First-principles data

compound, symmetry, case, method, remark, result, experimental value
Ga2AlP2Sb, #119, -, DFT (LDA), -, hole effective mass m_h* harmonically averaged over directions 0.170 m0; isotropic shear modulus μ (Hill approximation) 42.57 GPa; Hill Young's modulus E_H 108.0 GPa; second-order elastic constant C11 146.0 GPa; second-order elastic constant C12 32.06 GPa, -
zinc-blende ZnSe, F-43m, +0.75% biaxial strain in the (001) plane, AM05, -, hole effective mass m_h* harmonically averaged over directions 0.232 m0; strain-induced change in total energy 0.570 meV/atom; average of the two in-plane principal stresses (tension taken as positive) 0.508 GPa, "unstrained ZnSe (zincblende, F-43m): hole mass 0.6 m_e"
HfAlCN, #156, -, DFT-PBE, doubtful: the gap is so narrow that the bands may be inverted, hole effective mass m_h* harmonically averaged over directions 0.242 m0, -
LiScS2 (lithium scandium sulfide), #166, external pressure of 8 GPa, DFT (LDA), -, hole effective mass m_h* harmonically averaged over directions 0.629 m0, -
SiS2, P3221, -, DFT-PBEsol, doubtful, hole effective mass m_h* harmonically averaged over directions 2.930 m0, -
cristobalite-type BPO4, #82, -, mBJ, -, hole effective mass m_h* harmonically averaged over directions 4.978 m0, -
chalcopyrite LiGaTe2, I-42d, at 2 GPa, DFT-r2SCAN, -, hole effective mass m_h* harmonically averaged over directions 0.363 m0, -
zinc-blende BeTe, -, -, DFT-PBEsol, -, hole effective mass m_h* harmonically averaged over directions 0.276 m0; isotropic shear modulus μ (Hill approximation) 41.51 GPa; Hill Young's modulus E_H 101.5 GPa; second-order elastic constant C11 100.8 GPa; second-order elastic constant C12 40.90 GPa, "BeTe (F-43m): C11 89 GPa (film, Raman frequencies of folded acoustic phonons)"
BInN2, I-42d, -, DFT-PBEsol, doubtful, hole effective mass m_h* harmonically averaged over directions 0.877 m0, -
TiSiO4, #216, -, DFT-PBE, doubtful, hole effective mass m_h* harmonically averaged over directions 1.647 m0, -
half-Heusler HfNiSi, -, -, vdW-DF-cx, -, hole effective mass m_h* harmonically averaged over directions 0.724 m0; isotropic shear modulus μ (Hill approximation) 92.40 GPa; Hill Young's modulus E_H 233.7 GPa; second-order elastic constant C11 288.0 GPa; second-order elastic constant C12 104.1 GPa, -
CsAu intermetallic, #221, -2.4% biaxial strain parallel to (110), TASK, -, hole effective mass m_h* harmonically averaged over directions 0.221 m0, -
ordered Si0.5Ge0.5O2, #109, -, DFT-r2SCAN, -, "hole effective mass m_h* harmonically averaged over directions 1.263 m0; E_mix (ref. GeO2 and SiO2, both P42/mnm) 26.42 meV/atom", -
ordered Ge0.5Si0.5C, #187, -, PBE+D3, -, hole effective mass m_h* harmonically averaged over directions 0.551 m0, -
stishovite (SiO2), P42/mnm, -3.6% uniaxial strain along [110], AM05, -, hole effective mass m_h* harmonically averaged over directions 1.138 m0, -
ZrSiC2, #160, "ε_[0001] = +0.75%, uniaxial", mBJ, -, hole effective mass m_h* harmonically averaged over directions 0.759 m0, -
TiSiC2, #156, "ε_[11-20] = +2.25%, uniaxial", DFT-r2SCAN, "doubtful: the k-points may have missed a band edge, or a crossing of bands", hole effective mass m_h* harmonically averaged over directions 0.410 m0, -
perovskite KMgF3, #221, -, DFT-PBE, doubtful, hole effective mass m_h* harmonically averaged over directions 2.646 m0, -
wolframite InTaO4, P2/c, -, DFT (LDA), -, hole effective mass m_h* harmonically averaged over directions 1.891 m0, -
KCdBi intermetallic, #129, -, mBJ, doubtful: the gap is so narrow that the bands may be inverted, hole effective mass m_h* harmonically averaged over directions 0.213 m0, -
alpha-CuGaO2, -, "ε_[0001] = +2.4%, uniaxial", DFT (LDA), -, "hole effective mass m_h* harmonically averaged over directions 0.951 m0; strain-induced change in total energy 8.496 meV/atom; σ (uniaxial, tension positive) 10.55 GPa", -
BAs, #187, -, GFN1-xTB (tight binding), -, hole effective mass m_h* harmonically averaged over directions 0.161 m0, -
fluorite-type BaF2, -, "ε_[110] = +3%, uniaxial", DFT-PBEsol, doubtful, hole effective mass m_h* harmonically averaged over directions 4.054 m0, -
ceria (CeO2), #225, +0.75% biaxial strain parallel to (001), DFT-r2SCAN, doubtful, hole effective mass m_h* harmonically averaged over directions 1.423 m0, -